Calculated properties

[optB88-vdW] Pt2Ag3 (P4_2/m, no. 84), (110) surface plane, t_film = 8.9 Å (remark: doubtful: it includes the strain energy of another functional's geometry): surface formation energy = 1.65 J/m^2
[rVV10] C3N (Cmmm, no. 65), neutral C monovacancy (V_C) (site 1 of 2), 32-site supercell, μ_C at the C-rich limit: defect formation enthalpy ΔH_f = 7.81 eV
[GGA-PBEsol] Hf3Zr2Mn (Cmmm, no. 65), (100) surface plane, t_film = 9.7 Å: work function Φ = 4.13 eV
[PBEsol0] SrGe2 (R-3m, no. 166) (remark: doubtful): theoretical maximum gap around the Fermi energy = 0.370 eV, theoretical occupied-unoccupied gap = 0.370 eV
[GGA-PBEsol] RbK2Ag3C6 (C2/m): bulk modulus K = 32 GPa
[HISS] Zr3MoRu2Si3 (Cm, no. 8): DOS near E_F (about ±0.4 eV) = 0.211 states/eV per atom
[BEEF-vdW] Nb6Mn7 (R-3m, no. 166) (remark: doubtful: it includes the strain energy of another functional's geometry): enthalpy of formation = -0.10 eV per atom
[PBEsol+D3] Cu2ZnSiSe4 (Pmn21), Sb substituting for Zn, 1 in 4: total spin moment per cell = 0.976 μ_B, maximum local spin moment = 0.221 μ_B
[HISS] CaTiF6 (C2/m, no. 12), (100) surface plane, t_film = 12.3 Å: theoretical lowest direct bandgap = 7.874 eV
[GGA-PBEsol] LaIr4B4 (P4_2/n, no. 86), (001) surface plane, t_film = 7.9 Å: work function Φ = 4.44 eV
[LDA] pyrochlore In2Si2O7, substitutional Nb impurity at the Si site (Nb_Si), substitution level 1/8 (remark: doubtful: it includes the strain energy of another functional's geometry): substitution energy = 2.48 eV
[HISS] CaTl2Br4 (C2/m, no. 12), (100) surface plane, t_film = 6.1 Å: theoretical energy gap = 4.59 eV
[vdW-DF-C09] AgNCO (P2_1/m, no. 11) (remark: doubtful: it includes the strain energy of another functional's geometry): enthalpy of formation = -0.17 eV per atom [measured: formation enthalpy -23.1 kcal/mol (calorimetry)]
[PET-MAD-S 1.6 (machine-learned potential)] TiGa2F8 (C2/m, no. 12): enthalpy of formation = -3.04 eV per atom
[LDA] Ba2Sn3O8 (C2/m, no. 12) (remark: doubtful: it includes the strain energy of another functional's geometry): enthalpy of formation = -2.47 eV per atom
[r²SCAN] Na4AgCl5 (R-3m, no. 166): CBM effective mass = 0.50 m0
[HSE] UOs2Si2 (C2/m, no. 12), neutral Si monovacancy (V_Si), supercell size: 30 atoms, reference: pure elements (remark: doubtful: it includes the strain energy of another functional's geometry): defect formation enthalpy ΔH_f = 5.29 eV
[HSE] Hg3AsS4Br (P63mc), Cu substituting for Hg, 1 in 12 (remark: doubtful: it relaxed to a cell whose proportions differ from the given one's by over 8%): theoretical maximum gap around the Fermi energy = 1.281 eV, theoretical occupied-unoccupied gap = 1.281 eV, total spin moment per cell = 1 μ_B, maximum local spin moment = 0.512 μ_B [measured: undoped Hg3AsS4Br (P63mc): band gap 2.43 eV (optical absorption)]
[PET-MAD-S 1.6 (machine-learned potential)] BaSbAs (P21/m), (010) surface, 6.4 Å film: surface formation energy = 0.62 J/m^2
[GFN1-xTB (tight binding)] Pt4PdS8 (R-3m, no. 166), neutral S monovacancy (V_S) (3-fold site), 26-atom simulation cell: DOS near E_F (about ±0.4 eV) = 0.398 states/eV per atom
[GGA-PBEsol] ZrNbSb (Fmmm, no. 69): Debye characteristic temperature from elastic data = 277.4 K
[WC] Ba2CaCu2ZnO6 (P4/mmm), (101) surface, 7.3 Å film: surface formation energy = 0.77 J/m^2
[r²SCAN] Ta2Sn4Pt2PSe15 (Cm), close pair: DOS near E_F (about ±0.4 eV) = 0.287 states/eV per atom
[LDA] MgAg3Ga3 (R-3, no. 148), neutral Ag monovacancy (V_Ag), supercell size: 28 atoms, reference: pure elements (remark: doubtful: it includes the strain energy of another functional's geometry): defect formation enthalpy ΔH_f = 0.71 eV